Ge<sub>6</sub>SiC (P3m1, no. 156), -3.6% (0001) biaxial strain, out-of-plane dimension fixed
functional: DFT-r2SCAN
electronic density of states near the Fermi level (within about 0.2 eV): 0.083 states/eV per atom
strain energy: 37.41 meV atom⁻¹
average in-plane stress (σ<sub>xx</sub> + σ<sub>yy</sub>)/2 (tensile > 0): -8.883 GPa

ZrTaS<sub>2</sub>Te<sub>2</sub> (P3m1, no. 156), -3.6% [1-100] uniaxial strain
functional: WC
electronic density of states near the Fermi level (within about 0.2 eV): 0.580 states/eV per atom

AgPtAu6 (I4/mmm)
functional: OFR2
electronic density of states near the Fermi level (within about 0.2 eV): 0.308 states/eV per atom

ScNbZn<sub>4</sub> (F-43m, no. 216)
functional: TASK
electronic density of states near the Fermi level (within about 0.2 eV): 1.375 states/eV per atom

Ta2MoGe2Si4 (C2)
functional: mBEEF
electronic density of states near the Fermi level (within about 0.2 eV): 0.307 states/eV per atom

Hg<sub>4</sub>SnSe<sub>2</sub>Te<sub>3</sub> (R-3m, no. 166)
functional: optPBE-vdW
remark: doubtful
electronic density of states near the Fermi level (within about 0.2 eV): 0.400 states/eV per atom

In<sub>3</sub>Se<sub>4</sub> (R-3m, no. 166), uniaxially strained by -3.6% along [1-100], zero transverse strain
functional: HSE12s
electronic density of states near the Fermi level (within about 0.2 eV): 0.149 states/eV per atom

V<sub>6</sub>WFe (Amm2, no. 38), +1% (001) biaxial strain, out-of-plane dimension fixed
functional: DFT-PBEsol
electronic density of states near the Fermi level (within about 0.2 eV): 1.089 states/eV per atom
strain energy: 3.864 meV atom⁻¹
average in-plane stress (σ<sub>xx</sub> + σ<sub>yy</sub>)/2 (tensile > 0): 4.641 GPa

Ta3Ir2PdGaAlIn (Pm), +1.5% uniaxial strain along [001]
functional: DFT (LDA)
electronic density of states near the Fermi level (within about 0.2 eV): 0.457 states/eV per atom

La<sub>4</sub>PdAg<sub>3</sub> (Pmm2, no. 25), -0.75% isotropic strain within the (001) plane
functional: BLYP
electronic density of states near the Fermi level (within about 0.2 eV): 1.018 states/eV per atom

FeNi2 (P-3m1)
functional: DFT-r2SCAN
electronic density of states near the Fermi level (within about 0.2 eV): 0.762 states/eV per atom
average v<sub>F</sub>: 4.154 10⁵ m/s
spin polarization ratio near the Fermi energy: -65.20 %
largest on-site spin moment: 2.994 Bohr magnetons

MgZr<sub>3</sub>Ir<sub>2</sub>NiZn<sub>2</sub> (Amm2, no. 38)
functional: DFT-r2SCAN
electronic density of states near the Fermi level (within about 0.2 eV): 0.666 states/eV per atom

B19 TiAu (Pmma), +1.5% uniaxial strain along [010]
functional: TASK
electronic density of states near the Fermi level (within about 0.2 eV): 0.673 states/eV per atom
average v<sub>F</sub>: 4.430 10⁵ m/s
spin polarization ratio near the Fermi energy: 2.32 %
largest on-site spin moment: 1.176 Bohr magnetons
measured: unstrained TiAu (orthorhombic Pmma): ordered moment = 0.15 μB (for Ti, neutron diffraction)

AlTaSe<sub>4</sub> (P2/m, no. 10)
functional: v2-sregTM
electronic density of states near the Fermi level (within about 0.2 eV): 0.169 states/eV per atom

VRuCoNi (Pmmm)
functional: DFT-PBEsol
electronic density of states near the Fermi level (within about 0.2 eV): 0.934 states/eV per atom
average v<sub>F</sub>: 2.795 10⁵ m/s
spin polarization ratio near the Fermi energy: 5.76 %
Hill shear modulus: 139.2 GPa
modulus of elasticity (Hill average): 355.2 GPa
largest on-site spin moment: 0.574 Bohr magnetons

Rh3Pb2S2 (R-3m)
functional: DFT-r2SCAN
electronic density of states near the Fermi level (within about 0.2 eV): 0.534 states/eV per atom

Ru3PtAl4 (Pmmm)
functional: r²SCAN-L
electronic density of states near the Fermi level (within about 0.2 eV): 0.515 states/eV per atom

Y<sub>5</sub>Cu<sub>4</sub>Ga (P4/mmm, no. 123), pressure: 4 GPa
functional: DFT-r2SCAN
electronic density of states near the Fermi level (within about 0.2 eV): 0.546 states/eV per atom

Ta<sub>2</sub>NbN<sub>3</sub> (P-6, no. 174), +1.5% isotropic strain within the (0001) plane
functional: DFT-r2SCAN
electronic density of states near the Fermi level (within about 0.2 eV): 0.099 states/eV per atom
strain energy: 10.01 meV atom⁻¹
average in-plane stress (σ<sub>xx</sub> + σ<sub>yy</sub>)/2 (tensile > 0): 9.485 GPa

VNi<sub>3</sub>Se<sub>4</sub> (P-42m, no. 111), +1% isotropic strain within the (001) plane
functional: optB88-vdW
electronic density of states near the Fermi level (within about 0.2 eV): 1.061 states/eV per atom

Mo<sub>2</sub>Co<sub>5</sub>Ir (Amm2, no. 38)
functional: DFT-HSE06
electronic density of states near the Fermi level (within about 0.2 eV): 0.444 states/eV per atom
spin polarization ratio near the Fermi energy: 11.99 %
largest on-site spin moment: 1.743 Bohr magnetons

MgMn<sub>2</sub>C (R3m, no. 160)
functional: HISS
electronic density of states near the Fermi level (within about 0.2 eV): 0.215 states/eV per atom
spin polarization ratio near the Fermi energy: 31.14 %
largest on-site spin moment: 4.035 Bohr magnetons

L10 titanium aluminide, -1% [001] uniaxial strain
functional: DFT-HSE06
electronic density of states near the Fermi level (within about 0.2 eV): 0.556 states/eV per atom
average v<sub>F</sub>: 5.431 10⁵ m/s
strain energy: 0.945 meV atom⁻¹
uniaxial tensile stress (negative in compression): -1.673 GPa

TiOCl (Pmmn)
functional: r²SCAN+D3(BJ)
remark: doubtful: the average over energy may be far from the value at the Fermi level itself, and can even change the other way
electronic density of states near the Fermi level (within about 0.2 eV): 0.515 states/eV per atom